Computed values

| Formula | Case | Method | Remark | Result | experiment |
|---|---|---|---|---|---|
| Cu (fcc) sigma-3 (111)[1$\bar{1}$0] symmetric tilt grain boundary containing O | one solute atom per 0.66 nm² | RPBE | the same calculation in r2SCAN missed its lab check | segregation energy from an interstitial site in bulk Cu (negative if bound) (most stable site) -0.08 eV | - |
| aqueous half-reaction [Co(OH)(H2O)5]²⁺ + H⁺ + e⁻ ⇌ [Co(H2O)6]²⁺ | - | PBE0-D3(BJ)/SMD//B3LYP-D4 with 12 explicit outer waters | the method's mean absolute error on like measurements is 0.19 V | standard reduction potential vs SHE 2.06 V | - |
| orthorhombic SrNbO$_{3}$ | axes a < c < b | r²SCAN | - | lattice constant a 5.688 Å; lattice constant b 8.077 Å; lattice constant c 5.694 Å | a = 5.689 Å (orthorhombic perovskite, powder, a, setting, diffraction, on the paper's own axes) |
| perovskite SrTiO3 with 4 Ba for Sr in 8 formula units | one quasi-random cell, (001) film at -1% biaxial strain, space group P42mc, pseudocubic axes a ≤ b, single domain at 0 K and fixed strain | r²SCAN+rVV10 with PBEsol's Born charges and ε∞ | this method missed its lab check; for one orientation of the dopants; the cell is polar, so this may be a frozen ferroelectric's response; r2SCAN+rVV10 missed a lab check of how strain shifts anatase's soft mode; omits the quantum motion that keeps real SrTiO3 non-polar | polarization induced by 1 MV/cm (normal to the film, in the softer sense) 3.61 μC/cm²; energy density stored at 1 MV/cm (normal to the film, in the softer sense) 1.78 J/cm³ | - |